| Formula | Space group | Case | Theory | Remark | Result | lab value |
|---|---|---|---|---|---|---|
| MgV$_2$O$_4$ | I4$_1$/amd | at 10 GPa | PBEsol+DMFT | - | calculated band gap E$_g$ 0.00 eV | - |
| NaSe | Cmce | - | LDA | doubtful: it relaxed to a cell whose proportions differ from the given one's by over 8% | calculated minimum vertical band gap 0.769 eV | - |
| O | P4$_1$2$_1$2 | at 6 GPa | LDA | doubtful: it relaxed to a cell whose proportions differ from the given one's by over 8% | net magnetic moment μ 0.81 μB/atom | - |
| MnFeGe | Pmmn | at 6 GPa | r²SCAN | - | net magnetic moment μ 1.79 μB/atom | - |
| La$_3$Ag$_3$Bi$_4$ | I$\bar{4}$3d | - | PBEsol | - | average electron effective mass 0.29 mₑ | - |
| RbTlSc2Te4 | P-6m2 | - | HSE06 | - | calculated minimum vertical band gap 1.965 eV; Hill shear modulus 19.49 GPa; VRH Young's modulus 48.91 GPa; elastic constant C$_{11}$ 58.04 GPa; elastic constant C$_{12}$ 20.53 GPa; elastic constant C$_{13}$ 20.20 GPa | - |
| VW3Se8 | Pmm2 | -1.5% biaxial strain in the (010) plane | r2SCAN+D3(BJ) | - | volume per atom 19.9 Å3/atom | - |
| Pb$_2$STe | R3m | +1% biaxial strain in the (0001) plane | vdW-DF | - | calculated band gap E$_g$ 0.74 eV | - |
| Y$_6$ScBN$_8$ | P2/m | - | SCAN | - | calculated minimum vertical band gap 0.738 eV | - |
| HfZrNi$_2$Au$_2$Al$_2$ | P3m1 | - | r²SCAN | - | mean density of states in a window of roughly ±0.2 eV centred on E$_F$ 0.452 states/eV per atom | - |
| Sc$_2$FeGa$_4$Ge$_2$ | I4/mmm | - | vdW-DF2 | doubtful: it includes the strain energy of another functional's geometry | formation energy from the elements -0.18 eV per atom | - |
| SO$_2$Cl$_2$ | Fdd2 | - | LDA | - | calculated band gap E$_g$ 4.08 eV | - |
| TlPbBr$_3$ | Pnma | - | HSE06 | - | calculated band gap E$_g$ 3.23 eV | - |
| Ga4Al2As3Bi3 | P3m1 | - | PBEsol | - | Hill shear modulus 25.14 GPa; VRH Young's modulus 65.00 GPa; elastic constant C$_{11}$ 87.95 GPa; elastic constant C$_{12}$ 39.14 GPa; elastic constant C$_{13}$ 29.19 GPa; elastic constant C$_{33}$ 99.74 GPa | - |
| V$_4$MoSi$_3$ | I4/mcm | on the lattice of Nb4MoSi3 | PBEsol | - | mean density of states in a window of roughly ±0.4 eV centred on E$_F$ 0.903 states/eV per atom | - |
| Pb$_4$CdS$_2$Se$_3$ | R$\bar{3}$m | on the lattice of Pb4MgS2Se3 | HSE12s+SOC | doubtful | average electron effective mass 0.11 mₑ | - |
| NiTaNb$_2$W$_4$ | C2/m | -1% biaxial strain in the (001) plane | vdW-DF3-opt2 | - | mean density of states in a window of roughly ±0.2 eV centred on E$_F$ 0.804 states/eV per atom | - |
| C6H12 | P21/c | at 1 GPa | PET-OMat-S+D3(BJ) (machine-learned potential) | - | volume per atom 7.0 Å3/atom | C6H12 (P21/c) at ambient pressure: volume 8.02 Å³/atom (110 K, diffraction) |
| AgLi2InF6 | R3 | - | vdW-DF3-opt1 | doubtful: it includes the strain energy of another functional's geometry | formation energy from the elements -2.46 eV per atom | - |
| Cu10AlIn | P-62m | +2% biaxial strain in the (0001) plane, other dimensions held | r²SCAN | - | calculated band gap E$_g$ 0.00 eV | - |
| Mg2Ge | Pnma | +0.8% biaxial strain in the (001) plane | AM05 | - | mean density of states in a window of roughly ±0.4 eV centred on E$_F$ 0.222 states/eV per atom | - |
| TaW$_3$Te$_8$ | P$\bar{6}$m2 | - | HSE06 | doubtful: it includes the strain energy of another functional's geometry | formation energy from the elements -0.19 eV per atom | - |
| Ga2SiSe | I-42d | +4.5% shear strain between [100] and [001] | HLE16 | - | onset of the high-absorption region (α ≥ 10/μm) 2.136 eV; R(589 nm) 35.90 %; index of refraction at 589 nm 3.941; optical extinction coefficient at a wavelength of 589 nm 0.421; index of refraction at 193 nm 1.356; optical extinction coefficient at a wavelength of 193 nm 2.469 | - |
| HfTi2C4 | Immm | - | MACE-MPA-0 (machine-learned potential) | - | Hill shear modulus 124.7 GPa; VRH Young's modulus 326.6 GPa; Poisson's ratio (Voigt–Reuss–Hill average) 0.310; longitudinal sound speed in the polycrystalline material 7.477 km s⁻¹; shear sound speed (polycrystalline) 3.925 km s⁻¹; Debye temperature (elastic) 618.2 K | - |
| FeBiO$_4$ | I4$_1$/a | - | PBEsol | - | elastic constant C$_{13}$ 80.67 GPa; elastic constant C$_{33}$ 146.4 GPa; elastic constant C$_{44}$ 38.30 GPa; maximum local spin moment 2.147 μ_B; Poisson's ratio (Voigt–Reuss–Hill average) 0.369; longitudinal sound speed in the polycrystalline material 4.770 km s⁻¹ | - |
| MgCdHgSe$_3$ | C222$_1$ | - | r²SCAN | - | volume per atom 28.2 Å3/atom | - |
| PdSeBr | C2/m | on the lattice of PdSBr | r2SCAN+rVV10 | - | average nearest-neighbor distance 2.423 Å; ⟨d⟩ from the Se site to its 3 NNs 2.394 Å | - |
| LuAlTa$_2$O$_8$ | P2 | - | HSE06+BSE | - | R(589 nm) 14.03 %; index of refraction at 589 nm 2.198 | - |
| NaHTe | P4/nmm | - | HSE06+D3 | - | calculated band gap E$_g$ 2.90 eV | - |
| HfSiO$_4$ | F$\bar{4}$3m | +1.2% uniaxial strain along [110] | evGW0@r2SCAN | - | calculated minimum vertical band gap 7.416 eV | - |
| Sc$_2$MnNi | P4/mmm | - | PET-OMat-S (machine-learned potential) | - | formation energy from the elements -0.22 eV per atom | - |
| PdNiGe2 | P21/m | at 12 GPa | HSE06 | - | mean density of states in a window of roughly ±0.2 eV centred on E$_F$ 0.241 states/eV per atom | - |